Computed values

Al6P5As in P3m1
functional: PET-MAD-S 1.6 (machine-learned potential)
V/N: 20.9 A^3/atom

Zr3TiO6S2 in Pm
functional: SevenNet-l3i5 (machine-learned potential)
minimum optical phonon frequency ω_min at the Γ point (imaginary modes negative): -99.70 cm-1

Pd5IrGeSi2 in Amm2, +1.5% biaxial strain in the (010) plane
functional: PET-OMAD-S (machine-learned potential)
V/N: 14.4 A^3/atom

KV2InF10 in Pmma
functional: r2SCAN meta-GGA
net spin moment: 0.00 μ_B/atom

BaCaZr2O6 in P4/mmm
functional: DFT (PBE)
ΔE_f: -3.22 eV atom⁻¹

HfZrS4 in P-4m2
functional: RPBE
V/N: 21.2 A^3/atom

ZrTaSiN in R3m
functional: r2SCAN meta-GGA
V/N: 14.7 A^3/atom

NbV3O8 in P2/m
functional: PET-OMat-S (machine-learned potential)
G_VRH: 92.87 GPa
aggregate Young's modulus Y (VRH): 239.3 GPa
Poisson's ratio (Voigt–Reuss–Hill average): 0.288
longitudinal sound speed in the polycrystalline material: 8.166 km s⁻¹
polycrystalline transverse sound velocity: 4.453 km s⁻¹
θ_D from elastic constants: 664.0 K

CuGaSSe in P3m1, +1% biaxial strain in the (11-20) plane, other dimensions held
functional: PBE+D3
computed bandgap: 0.00 eV
lab value: unstrained CuGaSSe (I-42d): optical gap 1.92 eV (absorption)

TiO2 in Fd-3m
functional: DFT (PBE)
computed minimum direct band gap: 3.231 eV
lab value: TiO2 (anatase, I41/amd): smallest direct gap 3.5 eV

Sc2Ru3Cu3C2 in Pmmm
functional: PET-MAD-S 1.6 (machine-learned potential)
remark: without LO-TO splitting
maximum zone-center phonon frequency (no LO-TO splitting): 667 cm-1

RhAuPb4 in I422, +0.8% uniaxial strain along [110]
functional: r2SCAN meta-GGA
computed bandgap: 0.00 eV

SnSi7 in P-43m, +0.5% uniaxial strain along [110]
functional: r2SCAN meta-GGA
V/N: 21.8 A^3/atom

PtCd2 in Fm-3m
functional: DFT (PBE)
ΔE_f: -0.22 eV atom⁻¹

BaGd in Pm-3m, +2% biaxial strain in the (001) plane
functional: DFT-LDA
⟨v_F⟩: 1.398 10⁵ m/s
highest spin magnetic moment among all atomic sites: 6.856 Bohr magnetons
strain energy per atom: 0.650 meV/atom
average in-plane stress (tensile positive): 0.118 GPa

Ag4CuNiSn2 in Pm, -3.6% biaxial strain in the (001) plane
functional: MACE-MPA-0 (machine-learned potential)
strain energy per atom: 9.584 meV/atom
average in-plane stress (tensile positive): -1.958 GPa

cubic BaTiO3 in Pm-3m, -2.4% uniaxial strain along [110], other dimensions held
functional: DFT (PBE)
average nearest-neighbour interatomic distance: 2.152 angstrom
shortest O–X distance (X in the first shell): 1.989 angstrom
maximum first-shell bond length around oxygen: 2.013 angstrom

Mg4HfSiO8 in C2/m, at 16 GPa
functional: DFT (PBE)
V/N: 10.0 A^3/atom

Bi3Sb in Pm, +1.5% uniaxial strain along [001]
functional: DFT (PBEsol)
V/N: 33.8 A^3/atom

Zn3Ge3P4Cl4 in Imm2
functional: DFT (PBEsol)
remark: doubtful: it includes the strain energy of another functional's geometry
ΔE_f: -0.18 eV atom⁻¹

WHfSe4 in P-6m2
functional: optB88-vdW
remark: without LO-TO splitting
maximum zone-center phonon frequency (no LO-TO splitting): 272 cm-1

ZrTiSn2Te8 in P2/m
functional: MACE-MPA-0 (machine-learned potential)
remark: doubtful: it includes the strain energy of another functional's geometry
ΔE_f: -0.44 eV atom⁻¹

GeBi2Se2Te2, sheet, +2% uniaxial strain in its plane, at right angles to a shortest lattice vector
functional: optB88-vdW
remark: doubtful
work function: 4.71 eV

rock-salt CaSe in Fm-3m, +2.4% uniaxial strain along [111]
functional: DFT (PBEsol)
strain energy per atom: 3.087 meV/atom
σ (uniaxial, tension positive): 1.704 GPa

ReFePtNi in Pmmm
functional: SevenNet-l3i5 (machine-learned potential)
remark: not the ground state; doubtful: it relaxed to a cell whose proportions differ from the given one's by over 8%
G_VRH: 73.47 GPa
aggregate Young's modulus Y (VRH): 199.8 GPa
Poisson's ratio (Voigt–Reuss–Hill average): 0.359
longitudinal sound speed in the polycrystalline material: 4.606 km s⁻¹
polycrystalline transverse sound velocity: 2.157 km s⁻¹
θ_D from elastic constants: 307.2 K

cubic Cs3Sb, -2.4% uniaxial strain along [110]
functional: DFT (PBEsol)
remark: without LO-TO splitting
maximum zone-center phonon frequency (no LO-TO splitting): 76 cm-1

NaPF6 in Fm-3m
functional: DFT (PBE)
V/N: 15.3 A^3/atom
lab value: volume 13.79 Å³/atom (diffraction)

Li in Fm-3m
functional: DFT (PBE)
V/N: 20.2 A^3/atom
lab value: volume 21.35 Å³/atom (diffraction)

W3MoO12 in Pmmm, +1% uniaxial strain along [100]
functional: DFT (PBE)
V/N: 14.1 A^3/atom

GaIn2P2As in P3m1
functional: DFT (PBE)
computed bandgap: 0.15 eV

RuB2 in Pmmn, +2% uniaxial strain along [001], other dimensions held
functional: DFT (PBEsol)
minimum optical phonon frequency ω_min at the Γ point (imaginary modes negative): 136.1 cm-1

PbWS2Se2 in P2/m, -0.8% uniaxial strain along [001]
functional: rev-vdW-DF2
maximum first-shell bond length around tungsten: 2.511 angstrom
average lateral strain: 0.305 %